{"compound": "LaSI", "space_group": "Pbca, orthorhombic", "method": "r²SCAN", "energy of formation [eV/atom]": -2.2}
{"compound": "MnK3O3", "space_group": "P21/c, monoclinic", "method": "r2SCAN+U", "bulk modulus [GPa]": 42}
{"compound": "Ga2GeO5 (110) surface", "space_group": "Pnnm, orthorhombic", "method": "HSE06, as a correction to r2SCAN+rVV10", "ionisation energy by HSE06 [eV]": 10.23, "electron affinity by HSE06 [eV]": 5.71}
{"compound": "Ti4InSe8", "space_group": "R-3m, rhombohedral", "method": "r2SCAN+rVV10", "density [g/cm³]": 5.02, "energy above competing phases [meV/atom]": 27, "cohesive energy [eV/atom]": 4.59, "states at Fermi level [per eV per atom]": 0.37}
{"compound": "SrMg9Ag3", "space_group": "C2/m", "system": "(021) surface", "method": "r²SCAN", "adsorption energy of whole H2 in r2SCAN [eV]": -0.06}
{"compound": "SrCo2Al9", "space_group": "P6/mmm", "method": "r²SCAN", "density [g/cm³]": 3.58, "energy above competing phases [meV/atom]": -53, "cohesive energy [eV/atom]": 4.03, "states at Fermi level [per eV per atom]": 0.13, "measured": "density 3.49 g/cm³ (single crystal, measured density)"}
{"compound": "AgHgS", "space_group": "C2/m", "method": "r²SCAN", "volume [Å³/atom]": 24}
{"compound": "In2Sr3O6", "space_group": "Pmc21, orthorhombic", "method": "HSE06", "calculated least direct gap [eV]": 3.32}
{"compound": "wurtzite ZnS (11-20) surface", "method": "r²SCAN", "ionization energy [eV]": 6.4, "measured": "ZnS (phase not stated): ionisation energy 7.5 eV"}
{"compound": "BiAl7In24P32", "space_group": "P-43m, cubic", "method": "r2SCANh", "calculated band gap [eV]": 1.3}
{"compound": "AuHf2", "space_group": "I4/mmm, tetragonal", "method": "r²SCAN", "energy of formation [eV/atom]": -0.5}
{"compound": "Al2InP3", "space_group": "Cc, monoclinic", "system": "point defect H_i", "method": "the study of a defect (r2SCAN, against HSE06's band edges)", "defect's formation energy in mid-gap, under the growth that favours it [eV]": 1.88}
{"compound": "HfSe2S", "space_group": "P21/m, monoclinic", "method": "HSE06", "calculated least direct gap [eV]": 1.55, "density [g/cm³]": 6.35, "energy above competing phases [meV/atom]": 2}
{"compound": "PtCeSi2 (001) surface", "space_group": "Cmcm, orthorhombic", "method": "r²SCAN", "work function [eV]": 3.9}
{"compound": "Mn5Zn2Si", "space_group": "I4/mmm", "system": "(001) surface", "method": "RPBE", "adsorption energy of H by RPBE [eV]": -0.64, "adsorption energy of N by RPBE [eV]": -1.55, "adsorption energy of H less that of N by RPBE [eV]": 0.91}
{"compound": "ordered ZnSe0.75S0.25", "space_group": "R3m, rhombohedral", "method": "HSE06", "calculated least direct gap [eV]": 2.40, "density [g/cm³]": 4.93, "energy above competing phases [meV/atom]": 10}
{"compound": "Cu8Ge", "space_group": "I4/mmm, tetragonal", "method": "r²SCAN", "shear modulus [GPa]": 47, "Young's modulus [GPa]": 129}
{"compound": "B19 RhMo (001) surface", "method": "the study of adsorption in HSE06 (starting from r2SCAN's structures)", "adsorption energy of CO by HSE06 [eV]": -1.547}
{"compound": "ordered Cd0.875Zn0.125Te", "space_group": "F-43m, cubic", "system": "point defect Sn_Te", "method": "r2SCAN+rVV10, against HSE06's band edges", "defect's donor level, below the conduction-band bottom [eV]": 1.17}
{"compound": "Al6C3N2", "space_group": "R-3m, rhombohedral", "method": "r2SCANh", "volume [Å³/atom]": 11, "measured": "volume 11.08 Å³/atom (diffraction)"}
{"compound": "AgPd3Zr8", "space_group": "P4/mmm, tetragonal", "method": "r²SCAN", "energy of formation [eV/atom]": -0.4}
{"compound": "GaSc3N (310) surface", "space_group": "Pm-3m, cubic", "method": "r2SCAN+rVV10", "surface energy [J/m2]": 2.0}
{"compound": "Sc2GaAs", "space_group": "Cmcm", "method": "r²SCAN", "shear modulus [GPa]": 53, "Young's modulus [GPa]": 132}
{"compound": "Fe2Ge3O8", "space_group": "C2/m, monoclinic", "method": "r2SCAN+U", "free energy of adsorbed OH [eV]": 0.09, "overpotential of oxygen evolution [V]": 1.23, "free energy of the step from OH to O [eV]": 2.46, "distance from 1.6 eV of the free energy of the step from OH to O [eV]": 0.86}
{"compound": "SmCuAl3", "space_group": "I4mm", "system": "(110) surface", "method": "r²SCAN", "work function [eV]": 4.0}
{"compound": "Nb4SiC2", "space_group": "Cmcm, orthorhombic", "method": "r²SCAN", "density [g/cm³]": 7.37, "energy above competing phases [meV/atom]": 51, "cohesive energy [eV/atom]": 7.18, "states at Fermi level [per eV per atom]": 0.36}
{"compound": "Y5CS4", "space_group": "I4/m, tetragonal", "method": "r2SCAN+rVV10", "surface energy of the lowest termination of the easiest face [J/m²]": 0.90, "work function of the lowest termination of the easiest face [eV]": 2.28}
{"compound": "PbTl4Te3", "space_group": "I4/mcm, tetragonal", "method": "HSE06", "calculated band gap [eV]": 0.4, "measured": "band gap 0.19 eV (tetragonal, single crystal, ellipsometry / UV-vis diffuse reflectance)"}
{"compound": "Zn2Ti3N (210) surface", "space_group": "P4132, cubic", "method": "r2SCAN+rVV10", "work function [eV]": 3.8}
{"compound": "BiMnO3", "space_group": "Pnma", "method": "r²SCAN", "volume [Å³/atom]": 12}
{"compound": "GeAs2Se4 (0001) surface", "space_group": "R-3m, rhombohedral", "method": "band alignment in G0W0 (on r2SCAN's bands)", "ionisation energy by G0W0 [eV]": 5.49, "electron affinity by G0W0 [eV]": 4.81, "margin for making hydrogen at pH 7 by G0W0 [eV]": -0.79, "margin for making oxygen at pH 7 by G0W0 [eV]": 0.24, "limiting margin for splitting neutral water by G0W0 at the most stable face [eV]": -0.79}
{"compound": "Pd4Mn3", "space_group": "I4/mmm, tetragonal", "method": "r²SCAN", "largest atomic moment [μB]": 4.13, "magnetisation [T]": 0.00, "size of the spin polarisation at Fermi level [%]": 0.00, "lead of parallel spins over the best other order [meV per magnetic atom]": -156}